Computed values

Na<sub>3</sub>MnO<sub>4</sub> [Pmn2<sub>1</sub>, #31] / DFT-r2SCAN / theoretical least direct gap 1.88 eV
Pb<sub>2</sub>ZnWO<sub>6</sub> [Pnma, #62] / r²SCANh / formation energy -1.77 eV per atom
YHS [P6<sub>3</sub>/mmc, #194] / HSEsol / theoretical least direct gap 2.70 eV / density 4.62 g/cm³ / energy above competing phases 13 meV/atom
YbBi<sub>2</sub>Te<sub>4</sub> [I4<sub>1</sub>/amd, #141] / DFT-r2SCAN / volume 34.8 Å³ per atom
CsTl<sub>3</sub>F<sub>4</sub> [Pm, #6] / DFT-r2SCAN / volume 23.9 Å³ per atom
LaRe<sub>2</sub>Ni<sub>9</sub> [R-3m, #166] / DFT-r2SCAN / largest atomic moment 0.53 μB / magnetisation 0.28 T / size of the spin polarisation at Fermi level 17 % / lead of parallel spins over the best other order 12 meV per magnetic atom
KFeCl<sub>4</sub> [P2<sub>1</sub>/m, #11] / r²SCAN+U+rVV10 / density 2.35 g/cm³ / energy above competing phases 13 meV/atom
NiAs-type CrSe [P6<sub>3</sub>/mmc, #194] / DFT-r2SCAN / density 5.65 g/cm³ / cohesive energy 3.69 eV/atom / states at Fermi level 0.317 per eV per atom [experimental value: density = 6.1 g/cm³ (hexagonal, 298 K)]
Ca<sub>3</sub>Cd<sub>4</sub>Si<sub>2</sub> [Cm, #8] / DFT-r2SCAN / volume 23.6 Å³ per atom
Li<sub>5</sub>AsSe [P4/mmm, #123] / DFT-r2SCAN / density 2.81 g/cm³ / energy above competing phases 46 meV/atom / cohesive energy 2.93 eV/atom
Rb<sub>3</sub>As [P6<sub>3</sub>/m, #176] / DFT-r2SCAN / net magnetic moment 0.00 μB per atom
Pd<sub>2</sub>VGa [I4/mmm, #139] / DFT-PBE / formation energy -0.38 eV per atom
CZGS (Cu2ZnGeS4) [P-42c, #112] / r²SCAN, from the elastic constants / longitudinal sound speed of a polycrystal 5.49 km/s / shear sound speed of a polycrystal 2.91 km/s / Debye temperature from the elastic constants 362 K [experimental value: Cu2ZnGeS4 (I-42m): Debye temperature = 340 K (polycrystal, from elastic constants, from ultrasonic pulse-echo speeds of sound)]
NaMgN [P213] / DFT-HSE06 / theoretical band gap 1.27 eV
ZrPSe [Immm] / DFT-r2SCAN / formation energy -1.30 eV per atom
NaYB<sub>2</sub>C<sub>6</sub> [P-6m2, #187] / DFT-r2SCAN / volume 10.5 Å³ per atom
Ba<sub>4</sub>Mn<sub>2</sub>Nb<sub>2</sub>O<sub>11</sub> [Pm, #6] / r²SCAN+U / net magnetic moment 0.00 μB per atom
Bi2MnO6 [P-31m] / r²SCAN+rVV10 / largest atomic moment 2.77 μB / magnetisation 0.00 T / size of the spin polarisation at Fermi level 0.0 % / lead of parallel spins over the best other order -49 meV per magnetic atom
RuP [Pnma] / DFT-HSE06 / volume 13.2 Å³ per atom
TiNb<sub>3</sub>Ru<sub>4</sub> [Im-3m, #229] / DFT-PBE / density 9.68 g/cm³ / cohesive energy 6.97 eV/atom / states at Fermi level 1.46 per eV per atom
RbAg<sub>2</sub>As [I4<sub>1</sub>/amd, #141] / DFT-HSE06 / theoretical least direct gap 0.94 eV
V<sub>5</sub>Si<sub>3</sub>C Nowotny phase / DFT-r2SCAN / formation energy -0.64 eV per atom
Fe<sub>2</sub>OF<sub>4</sub> [Ima2, #46] / r²SCAN+U / net magnetic moment 0.00 μB per atom
Li<sub>3</sub>PS<sub>4</sub> [P-43m, #215] / DFT-r2SCAN / net magnetic moment 0.00 μB per atom